Resistivity at 300 K: calculated and measured

NaAlGe (P4/nmm): calculated: PBEsol 134.1 μΩ cm | measured: 300 μΩ cm (anti-PbFCl type, tetragonal, single crystal, in the basal plane, 300 K, four-terminal resistivity)
rock-salt ThN: calculated: PBEsol 12.2 μΩ cm; r2SCAN 21.19 μΩ cm | measured: 19 μΩ cm (ceramic, 300 K, hot pressed and sintered, corrected for 8-13% porosity, dc resistivity); 20 μΩ cm (fcc)
Ba-I: calculated: r2SCAN 24.8 μΩ cm; PBEsol 30.29 μΩ cm | measured: 33.2 μΩ cm (polycrystal, 293 K, handbook value); 35.9 μΩ cm (bcc, 293 K); 36 μΩ cm (bcc, 273 K); 34 μΩ cm (bcc, 300 K)
ThPt2 (I4/mmm): calculated: PBEsol 5.86 μΩ cm | measured: 8.5 μΩ cm (300 K)
D023 HfAl3 (I4/mmm): calculated: r2SCAN 11 μΩ cm; PBEsol + spin-orbit coupling 12 μΩ cm; the Boltzmann equation for a metal (on r²SCAN's electron-phonon coupling, with PBEsol's spin-orbit correction) 11.55 μΩ cm | measured: 16.8 μΩ cm (293 K)
rock-salt HfN: calculated: the Boltzmann equation for a metal (on r²SCAN's electron-phonon coupling, with PBEsol's spin-orbit correction) 16.33 μΩ cm; r2SCAN 15.83 μΩ cm; PBEsol 11 μΩ cm; PBEsol + spin-orbit coupling 11 μΩ cm | measured: 33 μΩ cm (295 K, handbook value); 32 μΩ cm (300 K)
Nb5Si3 (I4/mcm): calculated: phonons alone in r²SCAN, at 300 K 25.41 μΩ cm; r2SCAN 25 μΩ cm | measured: 40 μΩ cm
C40 VSi2 (P6222): calculated: r2SCAN 50.53 μΩ cm; PBEsol 47.59 μΩ cm | measured: 66.5 μΩ cm (293 K)
full-Heusler Co2CrAl: calculated: PBEsol 120 μΩ cm | measured: 57 μΩ cm (L2_1, polycrystal, annealed 1100 K)
AlB2-type VB2 (P6/mmm): calculated: r2SCAN 8.053 μΩ cm; PBEsol 7.39 μΩ cm; phonons alone in r²SCAN, at 300 K 8.04 μΩ cm | measured: 23 μΩ cm (298 K); 16 μΩ cm (AlB2 type, 293 K); 13 μΩ cm; 22.7 μΩ cm (298 K, probably sintered sample)
white tin (Sn): calculated: PBEsol + spin-orbit coupling 10 μΩ cm; the Boltzmann equation for a metal (on r²SCAN's electron-phonon coupling, with PBEsol's spin-orbit correction) 11.26 μΩ cm; r2SCAN 11 μΩ cm; PBEsol 9.829 μΩ cm | measured: 11.5 μΩ cm (polycrystal, 273 K, handbook value); 11.4 μΩ cm (average value); 12 μΩ cm (metallic); 11 μΩ cm (β (white tin), 273 K)
NiSi2 (Fm-3m): calculated: phonons alone in r²SCAN, at 300 K 11.69 μΩ cm; r2SCAN 11.58 μΩ cm; PBEsol 10.89 μΩ cm | measured: 50 μΩ cm (approximate)